First-principles data

Ca2CrN3 in P-1 was studied in r2SCAN+rVV10, where its average volume per atom equals 13.4 Å³/atom. When it is measured, the volume is 13.78 Å³/atom (173 K, diffraction).

the silver palladium bromide Ag2PdBr6 in R-3 was studied in r2SCAN+rVV10, where its average volume per atom equals 25.6 Å³/atom.

LaAlSn intermetallic in P-6m2 was studied in DFT (r2SCAN), where its average volume per atom equals 26.8 Å³/atom.

the rubidium palladium platinum telluride Rb2PdPt2Te4 in Fmmm was studied in r2SCAN+rVV10, where its net magnetic moment μ equals 0.00 μB/atom.

Within DFT (r2SCAN), KSi in P-43n is found to have a calculated band gap of 1.60 eV.

Ba4O3(O2) in Pm was studied in DFT (r2SCAN), where its mass density equals 5.78 g/cc, its energy relative to competing phases equals 11 meV atom⁻¹ and its cohesive energy equals 5.01 eV atom⁻¹.

Within DFT (r2SCAN), ZrAs in P63/mmc is found to have an average volume per atom of 20.5 Å³/atom.

the platinum aluminum silicide Pt4Al5Si3 in I-42m was studied in DFT (r2SCAN), where its calculated band gap equals 0.00 eV.

the sodium gold sulfide NaAu3S2 in P-3m1 was studied in r2SCAN+rVV10, where its average volume per atom equals 24.2 Å³/atom.

the indium gallium nitride In3GaN4 in I-42m was studied in DFT (r2SCAN), where its formation energy equals -0.20 eV atom⁻¹.

Within DFT (r2SCAN), Cs4Mo3Re2O18 in C2/c is found to have a mass density of 4.38 g/cc, an energy relative to competing phases of 7 meV atom⁻¹ and a cohesive energy of 5.32 eV atom⁻¹.

potassium tetratungstate (K2W4O13) in C2 was studied in r2SCAN, of the electrons alone, at long wavelengths, where its refraction index equals 1.924 and its birefringence equals 0.281.

Within r2SCAN+rVV10, SrTe2Cl in Cmcm is found to have a spin polarization of the current (negative for minority spin) of 0.0 %, a square root of the Fermi-surface average of v_F² of 17.18 10⁵ m/s, a smallest unscreened plasma frequency for any polarisation direction of 0.10 eV, a resistivity scaling figure of merit ρ0 × λ of 20.1 10⁻¹⁶ Ω m², a minimum ρλ over the transport axes of 13.3 10⁻¹⁶ Ω m² and a plasma frequency maximized over polarization directions of 7.98 eV.

CuPSe3 in P-31m was studied in DFT (r2SCAN), where its mass density equals 5.14 g/cc, its cohesive energy equals 3.01 eV atom⁻¹ and its Fermi-level density of states equals 0.819 per eV per atom.

Within rev-vdW-DF2, ThSiTe in I4/mmm is found to have a net magnetic moment μ of 0.00 μB/atom.

the lithium cobalt hydride Li2CoH4 in I4/mmm was studied in DFT (r2SCAN), where its formation energy equals -0.34 eV atom⁻¹.